PBE predicts that Ga3P2Sb (P3m1) has a volume of 24.1 Å³ per atom.

PBE gives Ga4Al2N5P (P3m1, trigonal) (+2.4% biaxial strain in the (0001) plane, other dimensions held) a mean NN distance of 1.995 Å, a minimum distance from P to its nearest neighbors of 2.244 Å and a maximum first-shell bond length around phosphorus of 2.422 Å.

LDA predicts that GeVCSn (P3m1) has a near-Fermi-level density of states (DOS, window half-width ≈ 0.2 eV) of 0.617 states/eV per atom.

SevenNet-0 (machine-learned potential) gives Nb3VO8 (C222, orthorhombic) (remark: doubtful: it relaxed to a cell whose proportions differ from the given one's by over 8%; without LO-TO splitting) a highest phonon wavenumber at q = 0 (without LO–TO splitting) of 595 1/cm.

rigid-ion Morse (force field) gives MgNiO2 (C2/m, monoclinic) (+1.5% biaxial strain in the (001) plane, other dimensions held) an elastic strain energy of 5.352 meV/atom and an average in-plane stress (tensile positive) of 5.821 GPa.

PBEsol gives ZrTiO4 (Pmn21) (-1.6% biaxial strain in the (010) plane) a calculated lowest direct bandgap of 3.808 eV. When unstrained ZrTiO4 (alloy, Pbcn) is measured, the band gap is 3.65 eV (diffuse reflectance at room temperature).

vdW-DF-cx gives Bi2OS2 (P4/nmm, tetragonal) a volume of 22.0 Å³ per atom.

r²SCAN gives Mn2BiCl (P3m1, trigonal) a calculated lowest direct bandgap of 0.404 eV.

PBE gives wurtzite ZnS (P63mc) (-3.6% biaxial strain in the (11-20) plane, other dimensions held) an elastic strain energy of 29.94 meV/atom and an average in-plane stress (tensile positive) of -6.818 GPa.

PBE predicts that Ga3PAs2 (I-4m2, tetragonal) (on the lattice of Al3PAs2) (remark: doubtful) has a one-third of the trace of the high-frequency dielectric tensor of 13.03 and an orientationally averaged refractive index in the long-wavelength limit of 3.610.

r²SCAN gives B27 TiSi (+0.8% uniaxial strain along [010]) a near-Fermi-level density of states (DOS, window half-width ≈ 0.2 eV) of 0.274 states/eV per atom, an elastic strain energy of 0.576 meV/atom and an axial stress under uniaxial loading (tensile positive) of 1.811 GPa.

PBE gives Ta3Ga2 (P4/mbm, tetragonal) (-2% biaxial strain in the (110) plane) a volume of 16.3 Å³ per atom.

PET-OMat-S (machine-learned potential) gives CdBe4SSe4 (Imm2, orthorhombic) a lowest optical phonon frequency at Γ (imaginary shown as negative) of 53.96 1/cm.

PBEsol gives Ca4SeTe3 (P-4m2) a hole effective mass (harmonic mean over directions) of 1.097 mₑ.

PBEsol predicts that Ag2In2SeTe3 (C2, monoclinic) (-2.4% biaxial strain in the (001) plane) has an elastic strain energy of 6.653 meV/atom and an average in-plane stress (tensile positive) of -1.358 GPa.

PBEsol predicts that TiTa2NbC4 (Cm) has an a-axis lattice constant of 10.35 Å, a unit-cell edge length b of 3.120 Å, a lattice constant c of 5.401 Å, a crystallographic density Dx of 10.65 g/cm^3, a mean NN distance of 2.189 Å and a lattice angle β of the conventional cell of 100.0 deg.

RPBE predicts that In2Ga2PBi3 (Pmm2, orthorhombic) has a near-Fermi-level density of states (DOS, window half-width ≈ 0.2 eV) of 0.081 states/eV per atom.

PW91 gives L10 FeNi (P4/mmm) (-1% biaxial strain in the (001) plane) a near-Fermi-level density of states (DOS, window half-width ≈ 0.2 eV) of 0.618 states/eV per atom, an average Fermi velocity of 4.685 10⁵ m/s, a spin polarisation in the vicinity of the Fermi level of -23.62 % and a highest spin moment of any atom of 2.528 Bohr magnetons. When unstrained Fe0.5Ni0.5 (alloy, Fm-3m) is measured, the ordered moment is 2.6 μB (for Fe, neutron diffraction and magnetometry).

PBEsol predicts that Ti3Al5 (Pmmm, orthorhombic) (+2% uniaxial strain along [100], other dimensions held) has a near-Fermi-level density of states (DOS, window half-width ≈ 0.2 eV) of 0.605 states/eV per atom, an elastic strain energy of 3.413 meV/atom and an axial stress under uniaxial loading (tensile positive) of 3.874 GPa.

AM05 gives Ir2NbVO8 (Pmmm) a net magnetization of 0.00 Bohr magnetons per atom.

SevenNet-0 (machine-learned potential) predicts that HfNiGeSi (Pmn2_1, orthorhombic) (+2.4% biaxial strain in the (010) plane, other dimensions held) (remark: doubtful: it relaxed to a cell whose proportions differ from the given one's by over 8%) has an elastic strain energy of 16.62 meV/atom and an average in-plane stress (tensile positive) of 6.518 GPa.

PET-OMat-S (machine-learned potential) predicts that BaSb2 (P2_1/m, monoclinic) has a volume of 36.4 Å³ per atom.

PBEsol0 predicts that FeGaO3 (R32, rhombohedral) has a net magnetization of 0.00 Bohr magnetons per atom. As measured, FeGaO3 (orthorhombic Pc2_1n, Pna21) has a saturation moment per atom of 0.09 μB (ceramic, 5 K, vibrating sample magnetometry).

PBE gives half-Heusler GdNiBi a calculated electronic band gap of 0.23 eV.